First-principles data

[DFT-PBEsol] MoW2HfN4 in P-3m1, +2.4% biaxial strain in the (11-20) plane: density of states within about 0.2 eV of the Fermi energy = 0.373 states/eV per atom, strain energy Es = 26.30 meV atom⁻¹, direction-averaged in-plane stress σip (positive for tension) = 16.72 GPa
[rev-vdW-DF2] BN in P-6m2, -2.4% biaxial strain in the (0001) plane (remark: without LO-TO splitting): highest optical phonon frequency at Γ = 1481 1/cm [observed: unstrained BN (hexagonal, AA' stacking, P63/mmc): highest zone-centre phonon 1367 cm⁻¹ (infrared spectroscopy)]
[DFT (r2SCAN)] Al2GaAs3 in P3m1, -2% biaxial strain in the (11-20) plane: length of lattice vector a = 3.965 Å, c = 19.25 Å, crystal density = 4.345 g/cm^3, mean nearest-neighbour (NN) spacing = 2.423 Å, shortest center-to-vertex distance in the Ga coordination polyhedron = 2.424 Å, longest Ga–neighbour distance in the first coordination sphere = 2.449 Å
[DFT-PBEsol] BaSrZrTiO6 in F-43m: formation energy per atom = -3.31 eV/atom
[DFT-PBE] TiHfSr2O6 in P4/mmm, -1.5% uniaxial strain along [100]: me* = 0.61 m_0
[DFT (r2SCAN)] V3MoO8 in Cm: formation energy per atom = -2.42 eV/atom
[DFT (r2SCAN)] SiGe5N8 in Pm, +1.5% uniaxial strain along [001]: strain energy Es = 2.007 meV atom⁻¹, uniaxial stress (+ tensile, − compressive) = 3.655 GPa
[revPBE] AlCdS2F in P4/mmm: formation energy per atom = -1.09 eV/atom
[DFT-PBEsol] 3C-SiC, +1.5% biaxial strain in the (001) plane: crystal density = 3.155 g/cm^3, mean nearest-neighbour (NN) spacing = 1.900 Å, shortest center-to-vertex distance in the C coordination polyhedron = 1.900 Å, longest C–neighbour distance in the first coordination sphere = 1.900 Å, strain perpendicular to the (001) plane = -1.077 % [observed: unstrained SiC (β, F-43m): density 3.22 g/cm³ (X-ray density)]
[DFT (r2SCAN)] SnHf3O8 in I-42m: cell volume per atom = 11.2 Å³/atom
[hybrid DFT (HSE06)] PbTe in Fm-3m: computed minimum direct energy gap = 0.971 eV [observed: smallest direct gap 0.32 eV (rocksalt, 300 K)]
[DFT-PBEsol] tetragonal TiBaO3, -0.75% biaxial strain in the (100) plane: c = 4.022 Å, crystal density = 6.163 g/cm^3, mean nearest-neighbour (NN) spacing = 2.084 Å, shortest center-to-vertex distance in the Ti coordination polyhedron = 1.847 Å, longest Ti–neighbour distance in the first coordination sphere = 2.175 Å, strain perpendicular to the (100) plane = 0.513 % [observed: unstrained TiBaO3 (tetragonal, P4mm): a = 3.995, c = 4.034 Å (phase stable 278-393 K), density 6.01 g/cm³ (single crystal)]
[revPBE+D3(BJ)] zinc-blende CdSe in F-43m (remark: without LO-TO splitting): highest optical phonon frequency at Γ = 170 1/cm [observed: zone-centre TO phonon 169 cm⁻¹ (zincblende, 300 K)]
[MACE-MPA-0 (machine-learned potential)] Nb3TaO8 in Pmmm, +1.5% biaxial strain in the (001) plane: strain energy Es = 6.711 meV atom⁻¹, direction-averaged in-plane stress σip (positive for tension) = 5.634 GPa
[rSCAN] Bi2AlGa in P3m1, -0.8% uniaxial strain along [0001] (remark: doubtful: the k-mesh, or the interpolation on it, may be too coarse): density of states within about 0.2 eV of the Fermi energy = 0.021 states/eV per atom
[DFT-PBEsol] BiLiTe2 in R3m: computed minimum direct energy gap = 1.161 eV
[DFT (r2SCAN)] B1 LiCl, -1% uniaxial strain along [111] (remark: doubtful): length of lattice vector a = 5.108 Å, mean nearest-neighbour (NN) spacing = 2.554 Å, shortest center-to-vertex distance in the Cl coordination polyhedron = 2.554 Å, longest Cl–neighbour distance in the first coordination sphere = 2.554 Å [observed: unstrained LiCl (rock-salt, Fm-3m): a = 5.14 Å (323 K, salt in PDMS foam, dry N2, partly dehydrated, in situ XRD)]
[PBE+U] Os2GdB2 in Fddd: length of lattice vector a = 6.704 Å, cell length b = 9.012 Å, c = 9.889 Å
[DFT-PBEsol] InAuCu2 in F-43m, at 4 GPa (remark: without LO-TO splitting): highest optical phonon frequency at Γ = 177 1/cm
[DFT (LDA)] Zn5S4Te in I-4m2, -4.5% biaxial strain in the (001) plane: strain energy Es = 27.32 meV atom⁻¹, direction-averaged in-plane stress σip (positive for tension) = -4.931 GPa
[SCAN] ZrAl2BaO6 in R32 (remark: doubtful: it includes the strain energy of another functional's geometry): formation energy per atom = -3.23 eV/atom
[DFT (r2SCAN)] Al in Fm-3m, +2% uniaxial strain along [111]: density of states within about 0.2 eV of the Fermi energy = 0.366 states/eV per atom, average Fermi velocity = 15.60 10⁵ m/s
[DFT-PBEsol] CuAl2 in P-3m1: cell volume per atom = 14.4 Å³/atom [observed: CuAl2 (I4/mcm): volume 14.96 Å³/atom (diffraction)]
[DFT-PBE] Pb2P2S7 in C2, -0.5% uniaxial strain along [001]: computed minimum direct energy gap = 1.944 eV